First-principles data

| Compound | Symmetry | Case | Theory | Remark | Result | observed |
|---|---|---|---|---|---|---|
| InV3 | P4/mmm, #123 | fixed Nb3In cell | r2SCAN+SOC | - | density of states within about 0.2 eV of the Fermi level 1.270 states/eV per atom; mean Fermi velocity 1.789 10⁵ m/s | - |
| C6H4S4 | P-1 | at 4 GPa | r2SCAN+D3(BJ) | without LO-TO splitting | highest zone-center phonon frequency 3270 cm⁻¹ | - |
| ordered Al0.5Ga0.5Te | P4/nmm, #129 | - | rev-vdW-DF2 | doubtful: the k-mesh, or the interpolation on it, may be too coarse | density of states within about 0.2 eV of the Fermi level 0.433 states/eV per atom | - |
| B5P2AsSb2 | R3m, #160 | - | PET-MAD-S 1.6 (machine-learned potential) | - | lowest optical phonon at the zone centre (negative if imaginary) 47.87 cm⁻¹ | - |
| Fe2MnPd | Fm-3m | - | LDA | - | net magnetic moment 2.14 μB per atom | - |
| Al3Fe5 | Cmmm, #65 | - | WC | - | net magnetic moment 0.41 μB per atom | - |
| LaScAl2O6 | P-3m1 | - | evGW0@r2SCAN | - | onset of strong absorption (10 per μm) 6.628 eV; reflectance at 589 nm 8.881 %; refractive index at 589 nm 1.849; extinction coefficient at 589 nm 0.000; refractive index at 193 nm 2.285; extinction coefficient at 193 nm 0.039 | - |
| SnHgAg2S3Se | Cm, #8 | - | MS0 | doubtful: so small a gap may close between the k-points | onset of strong absorption (10 per μm) 1.595 eV; reflectance at 589 nm 24.84 %; refractive index at 589 nm 2.741; extinction coefficient at 589 nm 0.770; refractive index at 193 nm 2.164; extinction coefficient at 193 nm 1.575 | - |
| Fe6CoCr | I4/mmm, #139 | - | LDA | doubtful | lowest optical phonon at the zone centre (negative if imaginary) 175.6 cm⁻¹ | - |
| Ir3Ag2Cu2 | I4mm | - | r2SCAN | - | lattice constant a 2.726 Å; lattice constant c 27.12 Å; density 15.15 g/cm³; mean distance to the nearest neighbour 2.652 Å | - |
| AlV7N2 | Fm-3m, #225 | - | HSE06 | - | shear modulus (Hill average) 70.10 GPa; Young's modulus (Hill average) 192.1 GPa; elastic constant C11 339.8 GPa; elastic constant C12 199.6 GPa; elastic constant C44 70.08 GPa; Poisson's ratio (Hill average) 0.370 | - |
| ZnCd2Mg2Se5 | Cm, #8 | - | B1WC | - | calculated band gap 2.30 eV | - |
| RuTaLiSi | F-43m, #216 | - | r2SCAN | without LO-TO splitting | highest zone-center phonon frequency 479 cm⁻¹ | - |
| NiCoCr6Mo2Nb2 | P2/m, #10 | - | HSE06 | - | volume 12.8 Å³ per atom | - |
| CuPtIr2 | P4/mmm, #123 | - | mBEEF | - | calculated band gap 0.00 eV | - |
| AgNiW2 | Pmm2, #25 | under an applied pressure of 4 GPa | MACE-MPA-0 (machine-learned potential) | - | volume 14.7 Å³ per atom | - |
| MgGaInO4 | R3m, #160 | - | PBEsol+D3 | - | bulk modulus 154 GPa | - |
| FeV2 | I4/mmm, #139 | - | PET-OMat-S (machine-learned potential) | - | bulk modulus 198 GPa | - |
| double perovskite RuLuBa2O6 | - | initial space group R-3 | PBEsol | not the ground state | volume 14.0 Å³ per atom | volume = 14.15 Å³/atom (diffraction) |
| KAg3CdC6N6 | P312 | +1.5% biaxial strain in the (0001) plane | HSE06 | - | calculated smallest direct gap 3.575 eV | - |
| C20H10N4O2 | P-1, #2 | - | r2SCAN+rVV10 | - | calculated smallest direct gap 1.324 eV | - |
| CuCd6 | R-3, #148 | - | r2SCAN+SOC | - | volume 20.6 Å³ per atom | - |
| GaScO3 | C2/c, #15 | - | SCAN | - | calculated band gap 4.05 eV | - |
| calcium orthostannate | Pbam, #55 | - | HSE06 | - | calculated band gap 4.53 eV | band gap = 5.05 eV |
| C20H8N2S4 | P21/c, #14 | under an applied pressure of 1 GPa | HSE06+D3 | - | longest distance from H to its first shell of neighbours 1.081 Å; change in volume -6.915 % | - |
| Sr4SiGeO8 | Cmmm | - | r2SCAN | - | calculated smallest direct gap 4.063 eV | - |
| Ti3Ta5 | Im-3m, #229 | - | EAM (force field) | - | longitudinal speed of sound in a polycrystal 4.329 km/s; transverse speed of sound in a polycrystal 2.151 km/s; elastic Debye temperature 274.8 K | - |
| NbTaVN3 | P3m1, #156 | - | LDA | doubtful: it includes the strain energy of another functional's geometry | formation energy -1.58 eV per atom | - |
| TaIr2Al3 | P4/mmm | - | r2SCAN | - | density 12.37 g/cm³; mean distance to the nearest neighbour 2.625 Å; lattice constant a 2.940 Å; lattice constant c 10.04 Å; mean distance from the Ir site to its 8 nearest neighbours 2.583 Å | - |
| W2TiSe6 | P-6m2 | - | MS1 | doubtful: it includes the strain energy of another functional's geometry | formation energy -0.66 eV per atom | - |
| Ni2CoFe5 | I4/mmm, #139 | - | MACE-MPA-0 (machine-learned potential) | - | formation energy 0.03 eV per atom | - |
| nitrogen | Immm, #71 | under an applied pressure of 4.5 GPa | HSE06+D3 | - | calculated smallest direct gap 9.204 eV; median energy of the optical transitions 13.29 eV | N2 (Pa-3): optical gap = 8.5 eV (film, 6 K, VUV absorption) |